{"compound": "YSc5AlN7", "space_group": "R3m, No. 160", "system": "uniaxial [1-100] strain of -3%", "method": "r²SCAN", "lowest Γ-point phonon frequency excluding acoustic modes (imaginary reported as negative) [cm-1]": 86.26}
{"compound": "ordered Mg0.25Hg0.75O", "space_group": "P-43m, No. 215", "method": "MACE-MPA-0 (machine-learned potential)", "lowest Γ-point phonon frequency excluding acoustic modes (imaginary reported as negative) [cm-1]": 39.58}
{"compound": "MoP (molybdenum phosphide)", "space_group": "P-6m2, No. 187", "system": "+2% (11-20) biaxial strain", "method": "r²SCAN", "lowest Γ-point phonon frequency excluding acoustic modes (imaginary reported as negative) [cm-1]": 374.2, "λ_ep": 0.302, "electronic mean free path at T = 300 K [nm]": 9.566}
{"compound": "Rh4Zn3Al", "space_group": "I4/mmm, No. 139", "method": "PBEsol", "lowest Γ-point phonon frequency excluding acoustic modes (imaginary reported as negative) [cm-1]": 129.4}
{"compound": "RuPSe", "space_group": "P21/c, No. 14", "method": "PET-MAD-S 1.6 (machine-learned potential)", "lowest Γ-point phonon frequency excluding acoustic modes (imaginary reported as negative) [cm-1]": 129.9}
{"compound": "FrK3Br4", "space_group": "Cmmm", "method": "r²SCAN", "lowest Γ-point phonon frequency excluding acoustic modes (imaginary reported as negative) [cm-1]": 31.05}
{"compound": "RbLiZrF6", "space_group": "P312", "method": "r²SCAN+D3(BJ)-ATM", "lowest Γ-point phonon frequency excluding acoustic modes (imaginary reported as negative) [cm-1]": 66.13, "average high-frequency dielectric constant": 1.961, "long-wavelength refractive index n_∞ averaged over polarisation directions": 1.401, "optical birefringence (extraordinary minus ordinary)": -0.019}
{"compound": "RbYIn2F6", "space_group": "R3", "system": "at 6 GPa", "method": "PBEsol", "lowest Γ-point phonon frequency excluding acoustic modes (imaginary reported as negative) [cm-1]": 46.24}
{"compound": "wurtzite BAs", "space_group": "P63mc", "system": "+0.5% biaxial strain in the (10-10) plane", "expt.": "unstrained BAs (F-43m): thermal conductivity 1200 W/(m K) (300 K), thermal conductivity 2400 W/(m K) (295 K, nanosecond TDTR with no transducer); unstrained BAs (zincblende, F-43m): thermal conductivity 11.4 W/(cm K), or 1140 W/(m K)", "method": "PBEsol", "lowest Γ-point phonon frequency excluding acoustic modes (imaginary reported as negative) [cm-1]": 130.6, "directionally averaged lattice thermal conductivity κ_L at 300 K [W/m·K]": 903.1, "300 K lattice thermal conductivity (LTC) transverse to the c axis [W/m·K]": 969.9, "lattice thermal conductivity in the c direction at 300 K [W/m·K]": 769.4, "directionally averaged lattice thermal conductivity at 300 K without isotope scattering [W/m·K]": 1024}
{"compound": "Li2BeSnS4", "space_group": "I-4, No. 82", "system": "cell parameters taken from Li2BeSnSe4", "method": "r²SCAN", "lowest Γ-point phonon frequency excluding acoustic modes (imaginary reported as negative) [cm-1]": 130.1, "average high-frequency dielectric constant": 4.488, "long-wavelength refractive index n_∞ averaged over polarisation directions": 2.119, "optical birefringence (extraordinary minus ordinary)": 0.111}
{"compound": "Lu2IClBr4", "space_group": "P1, No. 1", "system": "cell parameters taken from In2IClBr4", "method": "PET-OMat-S+D3(BJ) (machine-learned potential)", "lowest Γ-point phonon frequency excluding acoustic modes (imaginary reported as negative) [cm-1]": 43.60}
{"compound": "TiNi2", "space_group": "Cmcm", "system": "+1% uniaxial strain along [010]", "method": "MEAM (force field)", "remark": "doubtful: it relaxed to a cell whose proportions differ from the given one's by over 8%", "lowest Γ-point phonon frequency excluding acoustic modes (imaginary reported as negative) [cm-1]": 126.4}
{"compound": "FeIn", "space_group": "P4/mmm, No. 123", "method": "MACE-MPA-0 (machine-learned potential)", "lowest Γ-point phonon frequency excluding acoustic modes (imaginary reported as negative) [cm-1]": 168.5}
{"compound": "ordered Sn0.25Si0.75", "space_group": "Imm2, No. 44", "system": "uniaxial [001] strain of -0.8%", "method": "PBEsol", "lowest Γ-point phonon frequency excluding acoustic modes (imaginary reported as negative) [cm-1]": 42.67}
{"compound": "AlB2-type zirconium diboride", "space_group": "P6/mmm, No. 191", "system": "sheared by +6.75% between the [11-20] and [1-100] axes", "method": "rev-vdW-DF2", "lowest Γ-point phonon frequency excluding acoustic modes (imaginary reported as negative) [cm-1]": 423.3}
{"compound": "LaNiO3", "space_group": "Imma", "method": "PET-MAD-S 1.6 (machine-learned potential)", "lowest Γ-point phonon frequency excluding acoustic modes (imaginary reported as negative) [cm-1]": 61.75}
{"compound": "GaBNAs", "space_group": "P-6m2, No. 187", "system": "at a pressure of 1.5 GPa", "method": "r²SCAN+D3(BJ)", "lowest Γ-point phonon frequency excluding acoustic modes (imaginary reported as negative) [cm-1]": 36.80}
{"compound": "SrPbF6 (strontium hexafluoroplumbate)", "space_group": "Fm-3m, No. 225", "system": "cell parameters taken from SrThF6", "method": "PBEsol", "lowest Γ-point phonon frequency excluding acoustic modes (imaginary reported as negative) [cm-1]": 73.60, "average high-frequency dielectric constant": 1.962, "long-wavelength refractive index n_∞ averaged over polarisation directions": 1.401, "optical birefringence (extraordinary minus ordinary)": 0.000}
{"compound": "NbRuIrMo", "space_group": "Pmmm, No. 47", "method": "PBEsol", "lowest Γ-point phonon frequency excluding acoustic modes (imaginary reported as negative) [cm-1]": 120.1}
{"compound": "B4PAsSb2", "space_group": "R3m, No. 160", "method": "r²SCAN", "lowest Γ-point phonon frequency excluding acoustic modes (imaginary reported as negative) [cm-1]": 85.49, "directionally averaged lattice thermal conductivity κ_L at 300 K [W/m·K]": 129.4, "300 K lattice thermal conductivity (LTC) transverse to the c axis [W/m·K]": 158.0, "lattice thermal conductivity in the c direction at 300 K [W/m·K]": 72.10, "directionally averaged lattice thermal conductivity at 300 K without isotope scattering [W/m·K]": 152.9}
{"compound": "CGe8Si3", "space_group": "P3m1, No. 156", "method": "PBEsol", "lowest Γ-point phonon frequency excluding acoustic modes (imaginary reported as negative) [cm-1]": 37.31}
{"compound": "Sr3Ti2ZrO9", "space_group": "P-3m1, No. 164", "method": "rigid-ion Morse (force field)", "lowest Γ-point phonon frequency excluding acoustic modes (imaginary reported as negative) [cm-1]": 109.0}
{"compound": "BaYNO", "space_group": "P4/mmm, No. 123", "method": "PBEsol", "lowest Γ-point phonon frequency excluding acoustic modes (imaginary reported as negative) [cm-1]": -331.7}
{"compound": "BaN6 (barium azide)", "space_group": "Fddd, No. 70", "method": "PBEsol", "lowest Γ-point phonon frequency excluding acoustic modes (imaginary reported as negative) [cm-1]": 50.99, "average high-frequency dielectric constant": 3.067, "long-wavelength refractive index n_∞ averaged over polarisation directions": 1.751}
{"compound": "Y3IrZn2Al3", "space_group": "P-62m, No. 189", "method": "PET-OMat-S (machine-learned potential)", "lowest Γ-point phonon frequency excluding acoustic modes (imaginary reported as negative) [cm-1]": 92.28}
{"compound": "A15 vanadium-gallium", "system": "cell parameters taken from V3Al", "method": "PBEsol", "lowest Γ-point phonon frequency excluding acoustic modes (imaginary reported as negative) [cm-1]": 110.5}
{"compound": "Ti2Sn", "space_group": "P63/mmc, No. 194", "system": "at a pressure of 4 GPa", "method": "PBEsol", "lowest Γ-point phonon frequency excluding acoustic modes (imaginary reported as negative) [cm-1]": 66.03}
{"compound": "Rb2NaAlF6", "space_group": "P-3m1", "method": "r²SCAN", "lowest Γ-point phonon frequency excluding acoustic modes (imaginary reported as negative) [cm-1]": 69.81}
{"compound": "HfZrS2Se2", "space_group": "C2/m, No. 12", "system": "cell parameters taken from HfVS2Se2", "method": "r²SCAN+rVV10", "lowest Γ-point phonon frequency excluding acoustic modes (imaginary reported as negative) [cm-1]": 67.95}
{"compound": "Ba2Cu3S5", "space_group": "Cmmm, No. 65", "system": "+1% (001) biaxial strain", "method": "PBEsol", "lowest Γ-point phonon frequency excluding acoustic modes (imaginary reported as negative) [cm-1]": 35.46}
{"compound": "Co2PdAl3", "space_group": "P4/mmm, No. 123", "method": "MACE-MPA-0 (machine-learned potential)", "lowest Γ-point phonon frequency excluding acoustic modes (imaginary reported as negative) [cm-1]": 99.45}
{"compound": "SbGaTe3", "space_group": "P21/m, No. 11", "method": "r²SCAN+D3(BJ)", "lowest Γ-point phonon frequency excluding acoustic modes (imaginary reported as negative) [cm-1]": 21.19}